formula & symmetry & case & method & result & observed \\
\hline
rock-salt NaBr & Fm-3m & - & PBE+D3(BJ) & calculated E$_g$ (direct) 4.284 eV & band gap = 7.4 eV \\
tetragonal MoB & - & +2% strain applied along the [100] axis & PBEsol & mean density of states in a window of roughly ±0.2 eV centred on E$_F$ 0.342 states/eV per atom; strain energy 5.712 meV/atom; σ (uniaxial, tension positive) 8.829 GPa & - \\
La4 Lu1 O9 Y1 & No. 8 & biaxial ε$_∥$ = +1%, (100) plane & PBEsol & calculated E$_g$ (direct) 3.952 eV & - \\
L12 TaCo$_3$ & - & - & BLYP & cell volume per atom 12.5 Å³ per atom & volume = 12.36 Å³/atom (diffraction) \\